First-principles data

With r²SCAN, we obtain for Al6MoTi (P4/mmm, tetragonal) a density of states within about 0.2 eV of the Fermi energy of 0.250 states/eV per atom.
With PET-OMat-S (machine-learned potential), we obtain for TiHfRu2N2 (P4mm) a cell volume per atom of 13 A^3/atom.
With Stillinger-Weber (force field), we obtain for Cd4SSeTe2 (Pm, monoclinic) a lowest zone-center optical phonon frequency (negative if imaginary) of 57.97 1/cm.
With GGA-PBEsol, we obtain for LiBiS2 (Amm2) a formation energy of -0.6 eV per atom.
With SCAN, we obtain for alpha′-Ag3In (Pm-3m) (at 20 GPa) a mean Fermi speed of 14.10 10⁵ m/s.
With GGA-PBE, we obtain for CdSSnTe (R3m, rhombohedral) (at the lattice parameters of PbSnSTe) a theoretical energy band gap of 0.0 eV.
Calculations on SSn (Pnma, orthorhombic) (+2% strain applied along the [001] axis) with GGA-PBEsol yield a distance from Sn to its farthest first-shell neighbor of 2.663 Å and a mean transverse normal strain of -0.593 %.
Calculations on ScInO3 (Cm) with GGA-PBEsol yield a formation energy of -2.6 eV per atom.
With revTPSS, we obtain for Ge3Si11 (R3m, rhombohedral) (-1% strain applied along the [0001] axis) a cell volume per atom of 21 A^3/atom.
Calculations on FeSe (P4/nmm, tetragonal) (biaxially strained by -1.5% in the (001) plane) with rev-vdW-DF2 (remark: doubtful) yield a cell volume per atom of 18 A^3/atom. When unstrained FeSe (P4/nmm) is measured, the volume is 19.66 Å³/atom (295 K, diffraction).
Calculations on Ga2STe (Fmmm, orthorhombic) (at a pressure of 4.5 GPa) with r²SCAN yield a theoretical energy band gap of 0.0 eV.
Calculations on TaNbAl6 (Cmmm) (-1.5% biaxial strain in the (010) plane) with MACE-MPA-0 (machine-learned potential) yield a lowest zone-center optical phonon frequency (negative if imaginary) of 137.2 1/cm.
With GGA-PBE, we obtain for Ga2N3Y (P-3m1, trigonal) a G_Hill of 72.86 GPa, a Young's modulus E in the Hill approximation of 192.1 GPa, an elastic constant C11 of 321.9 GPa, an elastic constant C12 of 123.2 GPa and an elastic constant C13 of 81.80 GPa.
Calculations on rutile TiO2 (P42/mnm) with DFT-LDA yield a lowest zone-center optical phonon frequency (negative if imaginary) of 105.0 1/cm.
Calculations on β-cristobalite O2Si (Fd-3m, cubic) (under biaxial strain of +2% in the (110) plane, other dimensions fixed) with PET-OMAD-S+D3(BJ) (machine-learned potential) yield a strain energy per atom of 13.98 meV/atom and an average in-plane stress (tensile positive) of 6.316 GPa.
Calculations on Al12MoTa2W (Pmmm, orthorhombic) with GGA-PBEsol yield a cell volume per atom of 15 A^3/atom.
With EAM (force field), we obtain for Co7CuTa4 (C2/m, monoclinic) (biaxially strained by +0.5% in the (100) plane) a cell volume per atom of 13 A^3/atom.
With HSE06@PBE, we obtain for B1 HLi (+1.5% strain applied along the [110] axis) a theoretical energy band gap of 3.9 eV.
With r²SCAN, we obtain for NiPSc (F-43m, cubic) (remark: without LO-TO splitting) a maximum zone-center phonon frequency (no LO-TO splitting) of 314 1/cm.
With GGA-PBE, we obtain for MnO6ReSr2 (Fm-3m, cubic) (remark: doubtful) a net magnetic moment μ of 0.1 μB per atom. Experiment gives MnO6ReSr2 (double perovskite, P21/c) a saturation moment per atom of 0.28 μB (4.2 K, at 5 T).
With DFT-LDA, we obtain for Bi2MnTe4 (R-3m, rhombohedral) (biaxially strained by -3% in the (0001) plane) a theoretical energy band gap of 0.2 eV. When unstrained Bi2MnTe4 (R-3m) is measured, the band gap is 0.17 eV (single crystal, 30 K, infrared interband onset).
Calculations on CsCl-type CdGd with DFT-LDA yield a density of states within about 0.2 eV of the Fermi energy of 1.418 states/eV per atom, a mean Fermi speed of 2.402 10⁵ m/s, a DOS spin polarization near E_F of 1.65 % and a maximum local spin moment of 7.054 μB.
With GGA-PBE, we obtain for AsNbPTa (Imm2, orthorhombic) (biaxially strained by -1.5% in the (001) plane) a cell volume per atom of 17 A^3/atom.
Calculations on AlGaIn5N7 (R3m, rhombohedral) (biaxially strained by +1.2% in the (0001) plane) with MACE-MPA-0 (machine-learned potential) yield a strain energy per atom of 3.187 meV/atom and an average in-plane stress (tensile positive) of 2.848 GPa.